Simulation summary

| crystal | space group | system | experiment | functional | remark | result |
|---|---|---|---|---|---|---|
| wurtzite AlN with Mg on 16.7% of the cation sites and Zr on 16.7% of the cation sites | - | (0001) film at -2% biaxial strain, one quasi-random Al32Mg8Zr8N48 cell | - | GGA-PBEsol | not checked against measurements | lattice constant a 3.186 Å; unit-cell edge c 5.140 Å |
| layered hexagonal phase of AlN with a lanthanum cation fraction of 8.33%, constrained to stay flat | - | wz (0001) in-plane lattice, ε_∥ = +2%, 1 SQS, Al44La4N48 | - | r2SCAN+rVV10 | not checked against measurements | lattice constant a 3.243 Å; unit-cell edge c 4.560 Å |
| wurtzite Al0.67Sc0.33N with B on 8.33% of the cation sites | - | (0001) film at +3% biaxial strain, one quasi-random Al28Sc16B4N48 cell | - | DFT-LDA | not checked against measurements | lattice constant a 3.326 Å; unit-cell edge c 4.588 Å |
| wurtzite GaN with Sc on 16.7% of the cation sites | - | (0001) film at +1% biaxial strain, one quasi-random Ga40Sc8N48 cell | - | r2SCAN+rVV10 | not checked against measurements | lattice constant a 3.267 Å; unit-cell edge c 5.157 Å |
| C15 LaNi2 | Fd-3m | - | a = 7.247 Å (diffraction) | r²SCAN | - | a 7.311 Å |
| cubic rocksalt (B1) Al0.67Sc0.33N with 16.7% gallium substitution on the cation sublattice | - | fully relaxed, single Al24Sc16Ga8N48 SQS | - | DFT-LDA | - | lattice constant a 4.202 Å |
| Al/F co-substituted polar orthorhombic Hf0.5Zr0.5O2, Al at 12.5% of the cation sublattice and F at 6.25% of the anion sublattice | - | fully relaxed, single Hf14Zr14Al4O60F4 SQS | - | r²SCAN | not checked against measurements; a more distorted form of the stress-free polar phase is lower | lattice constant a 5.295 Å; b-axis lattice parameter 4.999 Å; unit-cell edge c 5.070 Å |
| B and Gd co-doped wurtzite AlN (8.33% and 8.33% of cation sites, respectively) | - | fully relaxed, single Al40B4Gd4N48 SQS | - | HSE | not checked against measurements | lattice constant a 3.144 Å; unit-cell edge c 4.952 Å |
| polar orthorhombic (Pca21) ZrO2 with Se on 6.25% of the anion sites | - | Zr32O60Se4 supercell, zero stress | - | r²SCAN | not checked against measurements | lattice constant a 5.359 Å; b-axis lattice parameter 5.148 Å; unit-cell edge c 5.201 Å |
| vacancy-compensated Y-doped Pca2₁ ZrO2, Y on 6.25% of cation sites and vacancies on 1.56% of O sites | - | (111) growth plane, -1% biaxial strain, disorder represented by a single quasi-random Zr30Y2O63 supercell | - | DFT-LDA | not checked against measurements | lattice constant a 5.194 Å; b-axis lattice parameter 5.015 Å; unit-cell edge c 5.053 Å |
| Nb/N co-substituted polar orthorhombic ZrO2, Nb at 3.12% of the cation sublattice and N at 1.56% of the anion sublattice | - | fully relaxed, single Zr31NbO63N SQS | - | r2SCAN+rVV10 | not checked against measurements | lattice constant a 5.270 Å; b-axis lattice parameter 5.055 Å; unit-cell edge c 5.082 Å |
| MgNiGe | Pnma | lattice parameters b < a < c | a = 6.474, b = 4.072, c = 6.943 Å (293 K, diffraction, on the paper's own axes) | r²SCAN | - | a 6.451 Å; unit-cell parameter b 4.043 Å; unit-cell edge length c 6.879 Å |
| vacancy-compensated Sr-doped Pca2₁ ZrO2, Sr on 3.12% of cation sites and vacancies on 1.56% of O sites | - | (001) growth plane, +1% biaxial strain, disorder represented by a single quasi-random Zr31SrO63 supercell | - | r2SCAN+rVV10 | not checked against measurements | lattice constant a 5.334 Å; b-axis lattice parameter 5.117 Å; unit-cell edge c 5.075 Å |
| Ba-doped SrTiO3 perovskite (3 Ba replacing Sr per 4 f.u.) | - | lowest arrangement found, (001) film at -3% biaxial strain, space group P4mm, pseudocubic axes a ≤ b | - | DFT-LDA | not checked against measurements; for one orientation of the dopants | a 3.807 Å; unit cell parameter b 3.807 Å; cell parameter along the c axis 4.094 Å; cell volume per formula unit 59.34 Å^3; average M–X–M angle between connected octahedra 172.3 degrees |
| Al0.75Sc0.25N in the sodium chloride structure with Zn occupying 8.33% of the cation positions and O occupying 8.33% of the anion positions | - | fully relaxed, single Al32Sc12Zn4N44O4 SQS | - | GGA-PBEsol | not checked against measurements | lattice constant a 4.190 Å |
| zincblende Al0.75Sc0.25N with 6.25% Zr and 2.08% charge-compensating vacancies on the cation sublattice | - | fully relaxed, single Al32Sc12Zr3N48 SQS | - | GGA-PBEsol | not checked against measurements | lattice constant a 4.538 Å |
| zincblende Zn0.67Mg0.33O with 2.08% Ti and 2.08% charge-compensating vacancies on the cation sublattice | - | fully relaxed, single Zn30Mg16TiO48 SQS | - | GGA-PBEsol | not checked against measurements | lattice constant a 4.559 Å |
| Pca2₁ HfO2 | - | (101) layer biaxially strained by +3% | - | r²SCAN | not checked against measurements | lattice constant a 5.278 Å; b-axis lattice parameter 5.181 Å; unit-cell edge c 5.066 Å |
| TiO2 (anatase, 8 f.u.) with Ga on 2 of the Ti sites and 2 H in interstitial positions | - | most stable of the configurations tested, unstressed, P21 space group, axes in the ideal anatase setting with a ≤ b | - | r2SCAN+rVV10 | not checked against measurements | a 3.745 Å; unit cell parameter b 3.745 Å; cell parameter along the c axis 9.683 Å; cell volume per formula unit 33.94 Å^3; maximum lattice angle deviation from 90° 0.4 degrees |
| Pca2₁ Hf0.5Zr0.5O2 | - | (101) growth plane, +3% biaxial strain, disorder represented by a single quasi-random Hf16Zr16O64 supercell | - | DFT-LDA | not checked against measurements | lattice constant a 5.208 Å; b-axis lattice parameter 5.147 Å; unit-cell edge c 5.030 Å |
| Zr-doped CaTiO3 perovskite (3 Zr replacing Ti per 8 f.u.) | - | one SQS supercell relaxed to zero stress, P1 symmetry, pseudocubic a ≤ b ≤ c | - | GGA-PBEsol | not checked against measurements | a 3.874 Å; unit cell parameter b 3.884 Å; cell parameter along the c axis 3.886 Å; cell volume per formula unit 58.46 Å^3; average M–X–M angle between connected octahedra 149.7 degrees; maximum lattice angle deviation from 90° 1.6 degrees |
| wurtzite GaN with Sc on 33.3% of the cation sites, with the dopants confined to every second basal plane | - | stress-free, Ga32Sc16N48 cell | - | r²SCAN | - | lattice constant a 3.300 Å; unit-cell edge c 5.244 Å |
| wurtzite AlN with In on 8.33% of the cation sites, with the dopants filling adjacent basal planes in turn | - | stress-free, Al44In4N48 cell | - | r²SCAN | not checked against measurements | lattice constant a 3.141 Å; unit-cell edge c 5.052 Å |
| vacancy-compensated Ga-doped Pca2₁ Hf0.5Zr0.5O2, Ga on 6.25% of cation sites and vacancies on 1.56% of O sites | - | (001) growth plane, -1% biaxial strain, disorder represented by a single quasi-random Hf15Zr15Ga2O63 supercell | - | GGA-PBEsol | not checked against measurements | lattice constant a 5.183 Å; b-axis lattice parameter 4.973 Å; unit-cell edge c 5.086 Å |